With HSEsol, we obtain for K16Bi7ScCl40 [Cm] a magnetic moment of 0.00 μB per atom.

With an optimally tuned hybrid with spin-orbit coupling, we obtain for Y(NO3)3 [P21/c] a calculated band gap of 7.50 eV.

Calculations on LiCu7Ga8O16 [P1] with DD-r2SCANH with spin-orbit coupling yield a calculated band gap of 1.69 eV.

With r²SCAN, we obtain for foordite SnNb2O6 a formation energy of -2.60 eV per atom.

Calculations on SmBi3O6 [Pa-3] with r²SCAN yield a bulk modulus of 66 GPa.

With r2SCAN+rVV10, we obtain for Mg3V2O8 [Cmce] a formation energy of -2.88 eV per atom.

Calculations on a (101)-oriented surface of tetragonal chalcocite (Cu2S) (slab: large) with the study of adsorption in HSE06+D4 (starting from r2SCAN's structures) (remark: at this coverage) yield an adsorption energy of H by HSE06+D4 of 0.58 eV.

Calculations on antiperovskite La3SnN(210) with r²SCAN yield a surface energy of 0.96 J/m².

With GGA-PBEsol, we obtain for Sc5In6 [P4/mmm] (remark: the magnetic order is undecided) a magnetic moment of 0.02 μB per atom.

With r²SCAN, we obtain for In2GeSe [I-42d] a density of 5.34 g/cm³, an energy above competing phases of 0 meV/atom and a cohesive energy of 3.14 eV/atom.

With HSE06, we obtain for CuAl3As2Te2 [P-4m2] (elements: metals) an energy of the cheapest swap of two unlike atoms of 0.98 eV.

With G0W0 with spin-orbit coupling, we obtain for GaTiTaO6 [P42nm] a calculated band gap of 3.75 eV.

Calculations on Ag2HgS2 [C2/m] with HSE06 yield a calculated band gap of 1.70 eV.

When Bi12GeO20 (I23) is measured, the volume is 15.82 Å³/atom (diffraction). With r2SCAN+rVV10, we obtain for Bi12GeO20 [I23] a volume of 15.7 Å³ per atom.

With PBEsol+DMFT at 600 K, we obtain for FeSb2O6 [P42/mnm] (double counting: following, kelvin: 600) a magnetic ions' share of the states at the poorer edge of the gap by DMFT, taken as 0 if there is no gap or a wide band sets it of 11 %.

Calculations on Pb substituting for vanadium (Pb_{V}) in Ba2V2O7 [P-1] with the study of a defect (r2SCAN, against HSE06's band edges) yield a defect's formation energy in mid-gap, under the growth that favours it of 3.32 eV.

Calculations on BiMnO(AsO4) [P-1] with r²SCAN yield a magnetic moment of 0.00 μB per atom.

With r2SCANh, we obtain for Sr8Ta15AsO48 [P1] a formation energy of -3.21 eV per atom.

With DD-r2SCANH with spin-orbit coupling, we obtain for MgCd3O4 [P-43m] an excess of the least direct gap over the band gap by DD-r2SCANH of 0.00 eV.

In experiments on MnO2 (rutile, P42/mnm), the ordered moment is 2.34 μB (for Mn, neutron scattering). With r2SCAN+U, we obtain for spinel MnO2 a largest atomic moment of 2.70 μB and a lead of parallel spins over the best other order of 5 meV per magnetic atom.

Calculations on LiY18Cu5Si6S42(10-11) [R3] with r²SCAN yield a surface energy of 0.77 J/m².

Calculations on CaLaAlO4 [I4mm] with r2SCAN+rVV10 yield a magnetic moment of 0.00 μB per atom.

With GGA-PBEsol, we obtain for BaAl3Si [I4mm] a formation energy of -0.28 eV per atom.

Calculations on pyrite-type MgTe2 [Pa-3] with HSE06 yield a calculated band gap of 1.89 eV.